DFT results

AgCl, (001) film, about 11 Å thick / r2SCAN / calculated band gap: 1.7 eV
Pt3Cd in Pm-3m / PBEsol / calculated band gap: 0.0 eV
barium metaniobate (BaNb2O6) in P-31m / PBEsol / calculated band gap: 3.4 eV; vs measured: BaNb2O6 (C2221): band gap = 3.84 eV (powder, diffuse reflectance)
wurtzite MgO in P63mc, (10-10) surface, 14.3 Å film / PBEsol / calculated band gap: 2.9 eV; vs measured: bulk MgO (rock salt, Fm-3m): band gap = 7.7 eV